Computed values

formula, space group, case, functional, remark, result, experiment
BST 50/50 (BaSrTi2O6), No. 38, "N incorporated on the O sublattice (site 3 of 3), doped with 16.7% nitrogen", DFT-PBEsol, -, lattice parameter a 7.963 Å; lattice parameter b 5.596 Å; length of lattice vector c 5.597 Å; avg. dopant–NN distance (2 neighbors) 1.948 Å; atomic volume change ΔΩ/Ω_0 1.239 %, -
CsRbH2, No. 166, "(11-20) face, film 10.7 angstroms in thickness", revTPSS, -, electron affinity 0.66 eV, -
Ta2Se3S, No. 156, -, DFT (LDA), doubtful: it includes the strain energy of another functional's geometry, ΔH_f -0.91 eV atom⁻¹, -
muriate of potash (KCl), -, "(110) face, film 11.3 angstroms in thickness", DFT-HSE06, -, ionisation energy 6.74 eV, KCl (Fm-3m): ionisation energy 8.6 eV (slow-electron absorption)
MgCdTe2, No. 115, "Se incorporated on the Te sublattice, site fraction 1/16", DFT (LDA), doubtful: it includes the strain energy of another functional's geometry, substitution energy -0.42 eV, -
InAlO3, No. 194, "(10-10) face, film 11.3 angstroms in thickness", DFT-PBEsol, -, electron affinity 4.32 eV, -
CoAuSi2, No. 31, "(100) face, film 3.5 angstroms in thickness", DFT-PBEsol, -, "near-Fermi-level density of states (DOS, window half-width ≈ 0.2 eV) 0.491 states/eV per atom", -
CsRbSe, No. 129, -, HSE06@PBE, -, calculated smallest direct gap 2.729 eV, -
Ti2SiGe3, No. 13, "(001) face, film 8.7 angstroms in thickness", DFT-PBE, -, "near-Fermi-level density of states (DOS, window half-width ≈ 0.2 eV) 0.746 states/eV per atom", -
NbSeTe, No. 186, "sheet, 3L", rev-vdW-DF2, doubtful, vacuum work function 5.26 eV, -
rutile magnesium difluoride, -, "(110) face, film 6.5 angstroms in thickness", HSE06@PBE, -, electron affinity 2.67 eV, -
In2GaAl3P6, No. 8, -, PET-OMat-S (machine-learned potential), -, incompressibility 72 GPa, -